CdSeTeZn (space group Pmm2, #25), (001) biaxial strain, ε = -1% | LDA | lowest zone-centre optic mode frequency (negative when imaginary): 45.56 cm^-1
Ge5N8Si (space group R-3m, #166), (0001) biaxial strain, ε = +1.5% | GGA-PBE | average electron effective mass: 0.21 m_e
Al2Ga3N6Sb (space group P3m1, #156) | PET-OMAD-S (machine-learned potential) | enthalpy of formation: -0.63 eV per atom
Cr5I4P4 (space group P3m1, #156), (0001) biaxial strain, ε = +3% | GGA-PBEsol | lattice constant a: 7.501 Å | unit-cell parameter c: 5.743 Å | density: 5.291 g/cm^3 | avg. NN distance r_NN: 2.471 Å | minimum first-shell distance around Cr: 2.333 Å | longest Cr bond length in the first coordination shell: 2.756 Å
beta-CSi, uniaxial [110] strain of -1.5% | GFN1-xTB (tight binding) | average volume per atom: 11.2 Å3/atom [expt.: unstrained CSi (F-43m): volume 10.35 Å³/atom (diffraction)]
antifluorite Be2Si | GGA-PBE | N(E) within ~0.2 eV of E_F: 0.138 states/eV per atom
Pt4CuAl3 (space group P3m1) | MACE-MPA-0 (machine-learned potential) (remark: without LO-TO splitting) | maximum zone-center phonon frequency (no LO-TO splitting): 365 cm^-1
Al4Ni3Rh (space group Im-3m, #229) | r²SCAN | computed band gap: 0.00 eV
IrCu (space group R-3m) | revTPSS (remark: doubtful: it includes the strain energy of another functional's geometry) | enthalpy of formation: 0.12 eV per atom
HfO6Sr2Ti (space group I4/m, #87) | GGA-PBE (remark: doubtful) | average electron effective mass: 0.82 m_e
Hf2N5Ti3 (space group R-3m, #166) | PET-OMAD-S (machine-learned potential) | average volume per atom: 10.2 Å3/atom
C3GeSi2 (space group P3m1, #156) | rev-vdW-DF2 | enthalpy of formation: 0.54 eV per atom
Pb2ZrTiO6 (space group R3m) | BLYP | enthalpy of formation: -2.54 eV per atom
Br2Mg (space group R-3m, #166) | r2SCAN+rVV10 | computed band gap: 5.16 eV [expt.: Br2Mg (P-3m1): band gap 8.2 eV]
Ag4AuCuIn2 (space group Pmm2, #25), same cell size and shape as Ag4CuNiIn2 | WC | N(E) within ~0.2 eV of E_F: 0.307 states/eV per atom
M'-O4TaY, (010) biaxial strain, ε = +2% | LDA (remark: doubtful: the result may have an error that comes from the set-up or the analysis) | average electron effective mass: 1.75 m_e